Calculated properties

RbCs2Br3 (I4/mmm, tetragonal), lattice parameters set to Cs2RbCl3 values by HSE06@PBE => computed band gap 5.62 eV
TiHfGe2Si2 (C2) by DFT-PBEsol => DOS within ~0.2 eV of EF 0.351 states/eV per atom
TaBa2ScO6 (Pmm2, orthorhombic) by HSEsol => computed minimum vertical band gap 2.827 eV; vs observed: TaBa2ScO6 (Fm-3m): band gap = 4.66 eV (powder, diffuse reflectance)
InBi2SbS6 (R3m, rhombohedral) by DFT (LDA) => mean atomic volume 23.4 Å3/atom
SiO2 (silica) (P6_222, hexagonal), (11-20) in-plane biaxial strain of +2% by Vashishta (force field) => energy difference ΔE with respect to the unstrained lattice 3.086 meV atom⁻¹, average of the two in-plane principal stresses (tension taken as positive) 1.778 GPa
Cu3Zn2Ca (Cmmm, orthorhombic), under uniaxial strain of -3% in the [100] direction by PW91 (remark: doubtful: the k-mesh, or the interpolation on it, may be too coarse) => DOS within ~0.2 eV of EF 0.464 states/eV per atom
orthorhombic CaCl2 (Pnnm) by DFT-PBEsol (remark: without LO-TO splitting) => highest-frequency Γ mode without LO–TO splitting 248 cm-1
ordered In0.5Al0.5P0.5As0.5 (Pmm2, orthorhombic), under uniaxial strain of +2% in the [100] direction by GW (G₀W₀@PBEsol) => computed band gap 1.84 eV